compound; space group; case; expt.; functional; remark; result
Al6P4AsSb; Cm; -; -; HSE06@PBE; -; "calculated largest gap near EF 1.665 eV; calculated occupied-unoccupied gap 1.665 eV"
GaAl2As3; Imm2; (010) face, slab thickness = 12.1 Å; -; GGA-PBEsol; -; EA 4.27 eV
Cs2MnS2; Ibam; -; -; PBEsol+U; -; maximum site-projected spin moment 4.311 Bohr magnetons
VSn2S6; C2/m; atomically thin sheet, 1L; -; DFT-LDA; -; total magnetic moment per atom 0.11 μ_B/atom
yttrium disilicide (YSi2); P6/mmm; neutral C_{i} center, 24-atom supercell, Y-rich conditions; -; GGA-PBE; doubtful: it includes the strain energy of another functional's geometry; defect formation enthalpy ΔHf 1.72 eV
Sn2PtSSe5; Cm; atomically thin sheet, layer count 2; -; r²SCAN; doubtful; E_vac − E_VBM 6.00 eV
Ga4AlSb5; R3m; -; -; GGA-PBE; without LO-TO splitting; highest optical phonon frequency at Γ 310 cm⁻¹
Ge2SiN4; P2_1/m; (010) face, slab thickness = 7.6 Å; -; GGA-PBEsol; -; "mean distance to the closest neighbouring atom 1.742 Å; separation of the film's two opposite outermost atomic planes 6.667 Å; minimum interatomic distance 1.622 Å"
hexagonal gallium monotelluride; P6_3/mmc; atomically thin sheet, 1L; -; PBE+D3(BJ); -; ΔEf -0.24 eV/atom
ordered W0.5Mo0.5Te2; Cm; atomically thin sheet, 1L; -; rVV10; -; "mean distance to the closest neighbouring atom 2.764 Å; height difference Δz between the highest and lowest atoms 3.658 Å; cell parameter a 3.592 Å; cell length b 6.224 Å"
dhcp Al; P63/mmc; neutral N interstitial, 48-atom cell, from the pure elements; -; r2SCAN+D4; doubtful; defect formation enthalpy ΔHf -0.78 eV
IrNiCuAl3; P4mm; -; -; BLYP; doubtful: it includes the strain energy of another functional's geometry; ΔEf -0.59 eV/atom
Si7P; Amm2; middle pair; -; GGA-PBE; -; pair interaction energy E_int (negative values indicate attraction) 0.084 eV
molybdenum digermanide (MoGe2); Pnma; Sb_{Ge} center (10-fold site), 12.5% Sb substitution; -; GGA-PBEsol; -; DOS within ~0.4 eV of EF 0.227 states/eV per atom
iridium monosilicide (IrSi); P2_13; -; -; r²SCAN; -; cell parameter a 4.740 Å
alpha-lithium aluminium oxide; R-3m; -; LiAlO2 (P41212): formation enthalpy -1190 kJ/mol (298 K, Kubaschewski's thermochemical tables); revPBE; doubtful: it includes the strain energy of another functional's geometry; ΔEf -2.61 eV/atom
Mn3Si; Fm-3m; neutral Mn vacancy (next to 8 Mn), 32-atom cell; -; GGA-PBE; doubtful: the cells may be in different spin or electronic states, so their differences needn't come from the stated change; "DOS within ~0.4 eV of EF 0.823 states/eV per atom; spin polarisation in the vicinity of the Fermi level 11.77 %; net μ_spin per cell 25.56 Bohr magnetons; maximum site-projected spin moment 2.239 Bohr magnetons"
ordered Ta0.5Nb0.5P; Pc; -; -; r²SCAN; -; ΔEf -1.07 eV/atom
TiCu; P4/mmm; (110) surface, 9.3 Å film; -; GGA-PBEsol; -; calculated bandgap energy 0.00 eV
ZrMo3Te8; Pm; Bi substituting for Te (site 3 of 8), 1 in 16; -; PET-OMat-S (machine-learned potential); doubtful: it includes the strain energy of another functional's geometry; ΔE_sub 0.72 eV
zinc-blende cadmium monosulfide; F-43m; (110) face, slab thickness = 18.8 Å; CdS (phase not stated): ionisation energy 6.7 eV (single crystal, (110) face, 1x1 surface); PBE0@PBE; -; E_vac − E_VBM 7.02 eV
sodalite-type magnesium monoxide; -; (001) face, slab thickness = 3.8 Å; MgO (Fm-3m): work function 3.5 eV (catalyst support, listed as n-type); GGA-PBE; -; vacuum work function 3.99 eV
WHfMoReSe8; Pmm2; -; -; PBE+D3(BJ); -; total magnetic moment per atom 0.01 μ_B/atom
Ti3CoPd2Ge3; Amm2; (010) face, slab thickness = 17.2 Å; -; r²SCAN; -; surface energy σ 2.06 J m⁻²